Calculated properties

[WC] B2 ZrRu [Pm-3m], +1.5% biaxial strain in the (001) plane (remark: doubtful): mean Fermi speed = 5.888 10⁵ m/s
[PBEsol] MoNbTa [P3m1] (remark: doubtful): mean Fermi speed = 4.939 10⁵ m/s
[BLYP] Cu3Au-type AuAg3, using the Ag3In cell parameters: mean Fermi speed = 10.01 10⁵ m/s
[PBE] TiPd3 [Pm-3m], using the Pd3Sn cell parameters: mean Fermi speed = 2.164 10⁵ m/s
[PBEsol] LiAg [Pm-3m], on the lattice of ScAg (remark: doubtful): mean Fermi speed = 9.003 10⁵ m/s
[PBEsol] TiS [P-6m2]: mean Fermi speed = 2.294 10⁵ m/s
[revPBE] B2 PtAl (remark: doubtful): mean Fermi speed = 10.06 10⁵ m/s
[PBEsol+SOC] PbAu3 [Pm-3m], using the Pd3Pb cell parameters (remark: doubtful): mean Fermi speed = 8.241 10⁵ m/s
[PBE] D022 VAl3 [I4/mmm], +3% biaxial strain in the (001) plane, other dimensions held: mean Fermi speed = 2.069 10⁵ m/s
[WC] SbI [P63/mmc] (remark: doubtful): mean Fermi speed = 7.422 10⁵ m/s
[LDA+SOC] dhcp La [P63/mmc] (remark: doubtful): mean Fermi speed = 2.375 10⁵ m/s
[r2SCAN] hcp Zn, at 8 gigapascals (remark: doubtful): mean Fermi speed = 15.23 10⁵ m/s
[PBEsol] AlAu2Ti [Fm-3m], using the ScAu2Al cell parameters (remark: doubtful): mean Fermi speed = 4.018 10⁵ m/s
[vdW-DF2] L12 Cu3Au, at 4 gigapascals (remark: doubtful): mean Fermi speed = 9.185 10⁵ m/s
[r2SCAN] cubic ReO3 [Pm-3m], -3% biaxial strain in the (111) plane: mean Fermi speed = 9.107 10⁵ m/s, polarization-averaged intraband plasma energy = 5.998 eV, in-plane Drude plasma frequency = 5.909 eV, Drude plasma frequency for light polarized along c = 6.175 eV, orientation-averaged ρλ product = 12.64 10⁻¹⁶ Ω m², ρλ perpendicular to the c-axis = 12.87 10⁻¹⁶ Ω m² [expt.: ReO3 (Pm-3m): plasma energy = 5.5 eV (by Drude analysis of optical data, on a bulk sample); unstrained ReO3 (Pm-3m): plasma energy = 5.5 eV]
[PBEsol] B2 ScMg [Pm-3m] (remark: doubtful): mean Fermi speed = 3.091 10⁵ m/s
[r2SCAN] CsCl-type MgPd [Pm-3m] (remark: doubtful): mean Fermi speed = 6.839 10⁵ m/s
[WC] 3C-Ag: mean Fermi speed = 14.12 10⁵ m/s, polarization-averaged intraband plasma energy = 9.198 eV, orientation-averaged ρλ product = 8.372 10⁻¹⁶ Ω m² [expt.: plasma energy = 8.9 eV (Drude fit to optical data)]
[r2SCAN] hcp Mg [P63/mmc] (remark: doubtful): mean Fermi speed = 9.238 10⁵ m/s
[rSCAN] Ga3Ta [Pm-3m] (remark: doubtful): mean Fermi speed = 5.331 10⁵ m/s
[AM05] CsCl-type AlIr, at 2 gigapascals: mean Fermi speed = 4.031 10⁵ m/s, polarization-averaged intraband plasma energy = 4.353 eV, orientation-averaged ρλ product = 23.37 10⁻¹⁶ Ω m²
[r2SCAN] alpha-Zr [P63/mmc], uniaxial strain ∥ [11-20]: +2.4%, transverse dimensions constant (remark: doubtful): mean Fermi speed = 3.405 10⁵ m/s
[r2SCAN] AuCu3-type Ga3Sc, (111) plane strained biaxially by -2.25%, remaining dimensions unchanged (remark: doubtful): mean Fermi speed = 6.325 10⁵ m/s
[PBE] AgRu3 [P4/mmm] (remark: doubtful): mean Fermi speed = 3.721 10⁵ m/s
[PBE] Ni3Si [Pm-3m]: mean Fermi speed = 1.633 10⁵ m/s
[r2SCAN+SOC] InAlNSb [R3m] (remark: doubtful): mean Fermi speed = 5.044 10⁵ m/s
[r2SCAN] NiAs-type SnCu [P63/mmc] (remark: doubtful): mean Fermi speed = 9.201 10⁵ m/s
[r2SCAN] BiPt [P63/mmc], using the PtSn cell parameters (remark: doubtful): mean Fermi speed = 9.176 10⁵ m/s
[r2SCAN] B2 AgCd (remark: doubtful): mean Fermi speed = 15.12 10⁵ m/s
[r2SCAN] BaSi [Cmcm] (remark: doubtful): mean Fermi speed = 2.821 10⁵ m/s
[PBEsol] L12 Pt3Sc (remark: doubtful): mean Fermi speed = 3.988 10⁵ m/s
[PBE] TaTiSi2 [P4/mmm], using the TiTaAl2 cell parameters (remark: doubtful): mean Fermi speed = 4.115 10⁵ m/s